corundum-type Mg4Ta2O9, ε_biax = +1.5% in the (0001) plane
functional: DFT-PBEsol
average volume per atom: 11 A^3/atom
experiment: unstrained Mg4Ta2O9 (P-3c1): volume = 10.82 Å³/atom (diffraction)

KPrS2 (space group R-3m)
functional: CHGNet 0.3.0 (machine-learned potential)
second-order elastic constant C44: 13.29 GPa
Poisson's ratio (Voigt–Reuss–Hill average): 0.319
polycrystalline longitudinal sound velocity: 3.650 km s⁻¹
shear sound speed (polycrystalline): 1.883 km s⁻¹
Debye temperature (elastic): 204.8 K

Ta2MoS4Se2 (space group P-6m2), +3% biaxial strain in the (0001) plane
functional: r²SCAN+rVV10
optical reflectance for 589 nm light: 31.95 %
refractive index at a wavelength of 589 nm: 3.515
optical extinction coefficient at a wavelength of 589 nm: 0.525
refractive index at a wavelength of 193 nm: 1.831
optical extinction coefficient at a wavelength of 193 nm: 1.833

KNaTa2O6 (space group Amm2), ε_biax = +4.5% in the (001) plane
functional: DFT (LDA)
theoretical direct band gap: 2.104 eV